Simulation summary

NaMoF4 (P21/c); r2SCAN; calculated band gap: 2.54 eV
KTlS$_{2}$ (I4/mcm); HSEsol; formation energy: -0.71 eV per atom
CsLiCl$_{2}$ (P4/nmm); HSE06; volume: 29.0 Å³ per atom
Cs$_{2}$CaCdH$_{6}$ (Fm$\bar{3}$m); PBE0; calculated least direct gap: 4.35 eV; density: 4.01 g/cm³
Hf2OF6 (I4/mmm); PBE; magnetic moment: 0.00 μB per atom
Sc2Co6Zn11 (Cm); PBEsol; formation energy: -0.15 eV per atom
NaTlCr$_{2}$O$_{4}$ (C2/m); PBE; density: 6.60 g/cm³; energy above competing phases: 173 meV/atom; cohesive energy: 4.52 eV/atom
tetragonal CrB (I4$_{1}$/amd); PBE; volume: 8.3 Å³ per atom; vs experiment: CrB (Cmcm): volume = 8.50 Å³/atom (diffraction)
GdFeF6 (R-3); r²SCAN+U (remark: the magnetic order is undecided); largest atomic moment: 6.83 μB; magnetisation: 0.18 T; lead of parallel spins over the best other order: -3 meV per magnetic atom
TlCdF3 (Amm2); r2SCAN; magnetic moment: 0.00 μB per atom
ScMgSn (I4/mmm); r2SCAN; formation energy: -0.53 eV per atom
CsZnN (Cmcm); r2SCAN; magnetic moment: 0.00 μB per atom
MnCoIrSi (P4$_{2}$/mmc); r2SCAN; density: 11.21 g/cm³; energy above competing phases: 38 meV/atom; cohesive energy: 5.47 eV/atom; states at Fermi level: 0.19 per eV per atom
ThOS (P4/nmm); an optimally tuned hybrid (PBE-based); tuned share of exact exchange at short range: 28.7 %; spread of the Wannier function that it's tuned on: 2.40 Å²
orthorhombic antiperovskite Ca$_{3}$SiO (Pnma); r2SCAN; volume: 20.8 Å³ per atom; vs experiment: volume = 20.98 Å³/atom (diffraction)
KBiPt$_{2}$O$_{6}$ (C2/m); HSE06; calculated band gap: 1.59 eV
NiPdCl6 (R-3); r²SCAN+rVV10; largest atomic moment: 1.49 μB; magnetisation: 0.00 T; lead of parallel spins over the best other order: -7 meV per magnetic atom
FrAuO2 (Cmcm, orthorhombic); r²SCANh; volume: 25.8 Å³ per atom
ZnZr$_{2}$N$_{2}$Cl$_{4}$ (R$\bar{3}$m); HSE06; calculated band gap: 2.83 eV
CsScCl3 (P63/mmc); HSEsol; volume: 28.3 Å³ per atom; vs experiment: volume = 28.28 Å³/atom (diffraction)
wolframite-type ScTaO$_{4}$; HSE06; calculated band gap: 5.83 eV
Ni$_{2}$F$_{5}$ (C2/c); PBE; magnetic moment: 0.00 μB per atom
cubic Ba$_{2}$CaWO$_{6}$; PBE; bulk modulus: 112 GPa
Zr$_{3}$Pt (Pm$\bar{3}$n); PBE; density: 9.59 g/cm³; energy above competing phases: 6 meV/atom; cohesive energy: 6.60 eV/atom; states at Fermi level: 1.29 per eV per atom